- SbVSe2Te2 [P2/m], (100)-plane biaxial strain: +2%, cell clamped out of plane: PBEsol computed band gap Eg 0.00 eV
- cubic perovskite cesium lead bromide: PBEsol a-axis length 5.882 Å, crystallographic density Dx 4.732 g/cm3, average nearest-neighbor distance ⟨dNN⟩ 3.184 Å, shortest Cs nearest-neighbour distance 4.159 Å, longest center-to-vertex distance in the Cs coordination polyhedron 4.159 Å [experiment: a = 5.874 Å (cubic perovskite); CsPbBr3 (orthorhombic, Pnma): density 4.86 g/cm³]
- Mo2S2SeTe [P3m1], -1% uniaxial strain along [11-20]: PBE+D3(BJ) energy relative to the unstrained structure 1.264 meV/atom, tension-positive uniaxial stress -1.940 GPa
- Nb3BaO6 [R3m], [0001] axis strained uniaxially by -1%: PET-OMat-S (machine-learned potential) cell volume per atom 12.9 Å³ per atom [experiment: unstrained Nb3BaO6 (R3m): volume 13.19 Å³/atom (diffraction)]
- ordered Sn0.5Si0.5O2 [P2]: rigid-ion Morse (force field) softest optical mode frequency at q = 0 (negative if unstable) 23.73 cm⁻¹
- aluminum telluride [P-3m1], [11-20] axis strained uniaxially by -2.4%: PBE+D3(BJ) average strain perpendicular to the loading direction 0.885 %
- zinc telluride [P6422]: PBEsol crystallographic density Dx 6.371 g/cm3, average nearest-neighbor distance ⟨dNN⟩ 2.664 Å, a-axis length 4.267 Å, unit-cell edge length c 9.570 Å, average nearest-neighbor distance at the 4-coordinate Zn site 2.664 Å [experiment: ZnTe (F-43m): density 5.636 g/cm³ (300 K)]
- spinel cadmium chromium sulfide [Fd-3m], spin-unpolarized: PBE (remark: doubtful: it includes the strain energy of another functional's geometry) energy relative to the FM-initialized state 1362 meV per Cr atom
- Ru6ZrSrSi4 [P6/mmm]: SevenNet-0 (machine-learned potential) cell volume per atom 16.2 Å³ per atom
- Mn3SnC [Pm-3m], +2.4% biaxial strain in the (111) plane: PBEsol (remark: doubtful) energy relative to the unstrained structure 15.74 meV/atom
- ordered W0.75Mo0.25Se1.75Te0.25 [Cm]: PBE harmonic average of the effective mass of holes over crystal directions 0.956 m0
- ordered Hf0.5Ti0.5GeO4 [Pm]: PW91 (remark: doubtful) harmonic average of the effective mass of holes over crystal directions 3.321 m0
- V2CrK3O8 [P-3m1]: PBE+U cell volume per atom 15.3 Å³ per atom
- ordered BaSn0.5Ge0.5S2, 2D slab: GLLB-SC harmonic average of the effective mass of holes over crystal directions 0.286 m0
- TaNbP2 [P3m1]: LAK average band velocity magnitude at EF 2.005 10⁵ m/s
- Ba3SrTe4 [Pm-3m], -2% uniaxial strain along [110]: PBEsol crystallographic density Dx 5.215 g/cm3, average nearest-neighbor distance ⟨dNN⟩ 3.421 Å, shortest Ba nearest-neighbour distance 3.421 Å, longest center-to-vertex distance in the Ba coordination polyhedron 3.437 Å, average strain perpendicular to the loading direction 0.628 %